GaInNb$_4$ [C2/m, no. 12] / AM05 / cell volume per atom 18 Å3/atom
Nb$_2$Lu$_2$S$_3$O$_5$ [P1, no. 1] / r²SCAN / cell volume per atom 16 Å3/atom
AuNaO$_2$ [Cmcm, no. 63] / vdW-DF2 / cell volume per atom 16 Å3/atom
wurtzite LaN [P6$_3$mc, no. 186] / GGA-PBEsol / cell volume per atom 21 Å3/atom; vs measured: LaN (Fm-3m): volume = 18.50 Å³/atom (diffraction)
AlZnY$_2$ [Amm2, no. 38] / PET-MAD-S 1.6 (machine-learned potential) / cell volume per atom 24 Å3/atom
Ga$_2$ZnAuBa [I$\bar{4}$m2, no. 119] / r2SCAN+SOC / cell volume per atom 22 Å3/atom
W6PbGe2P3 [Cmm2] / r²SCAN / cell volume per atom 16 Å3/atom
AlTa$_2$ZrC$_2$ [P6$_3$/mmc, no. 194] / BEEF-vdW / cell volume per atom 14 Å3/atom
BiO$_2$ [C2/c, no. 15] / r2SCAN+D4 / cell volume per atom 14 Å3/atom; vs measured: volume = 13.98 Å³/atom (diffraction)
W$_2$HfS$_6$ [P$\bar{3}$1m, no. 162] / optPBE-vdW / cell volume per atom 20 Å3/atom
ScRh2NiB [P4/mmm] / r2SCAN+rVV10 / cell volume per atom 13 Å3/atom
trigonal Se [P3$_1$21, no. 152], (10$\bar{1}$0)-plane biaxial strain: -2.25% / vdW-DF2 / cell volume per atom 30 Å3/atom; vs measured: unstrained Se (P3121): volume = 27.26 Å³/atom (diffraction)
W$_4$GaInCu$_2$O$_{16}$ [C2, no. 5] / r²SCAN / cell volume per atom 11 Å3/atom
TlRb$_2$NaF$_6$ [R$\bar{3}$, no. 148], (0001)-plane biaxial strain: -1.5% / LDA / cell volume per atom 16 Å3/atom
Ga$_4$ZrLu$_3$La$_2$ [C222, no. 21] / PET-OMAD-S (machine-learned potential) / cell volume per atom 25 Å3/atom
GeSi$_5$ [Imm2, no. 44] / GFN1-xTB (tight binding) / cell volume per atom 22 Å3/atom
Zn5S4Te [I-4m2] / r2SCAN+D3(BJ) / cell volume per atom 21 Å3/atom
PdGe [R$\bar{3}$m, no. 166] / AM05 / cell volume per atom 17 Å3/atom; vs measured: PdGe (Pnma): volume = 15.75 Å³/atom (diffraction)
Rb3ScCl6 [R-3] / r²SCAN / cell volume per atom 33 Å3/atom; vs measured: Rb3ScCl6 (Fm-3m): volume = 30.52 Å³/atom (293 K, diffraction)
GaY [Cmcm, no. 63] / GGA-PBEsol / cell volume per atom 23 Å3/atom; vs measured: volume = 23.79 Å³/atom (diffraction)
GaCu$_3$Ba$_2$ [Pmm2, no. 25] / GGA-PBEsol / cell volume per atom 24 Å3/atom
antiperovskite InTi$_3$N, +3% uniaxial strain parallel to [001] / LDA / cell volume per atom 14 Å3/atom
Al$_4$CuAg$_2$Pt [P3m1, no. 156] / r²SCAN / cell volume per atom 16 Å3/atom
Si$_2$CN$_4$ [Aea2, no. 41], (001)-plane biaxial strain: +1% / SevenNet-0+D3(BJ) (machine-learned potential) / cell volume per atom 13 Å3/atom
PbMgP$_2$O$_8$ [C2/m, no. 12] / r²SCAN / cell volume per atom 12 Å3/atom
NbAlW10 [P-1] / r²SCAN / cell volume per atom 16 Å3/atom
AuPd$_2$Sc$_3$ [P4/mmm, no. 123] / MACE-MPA-0 (machine-learned potential) / cell volume per atom 19 Å3/atom
MgPd5 [Cmmm] / PET-OMat-S (machine-learned potential) / cell volume per atom 15 Å3/atom
Zr$_4$S$_7$Te [R3m, no. 160] / PET-OMat-S (machine-learned potential) / cell volume per atom 25 Å3/atom
AgGaTe$_4$ [P2/m, no. 10], at p = 1 GPa / PET-OMAD-S (machine-learned potential) / cell volume per atom 26 Å3/atom
NaLi2AuI4 [I-42m] / r2SCAN+SOC / cell volume per atom 36 Å3/atom
Al$_4$NPAs$_2$ [P$\bar{4}$2m, no. 111], (001)-plane biaxial strain: -1% / GFN1-xTB (tight binding) / cell volume per atom 19 Å3/atom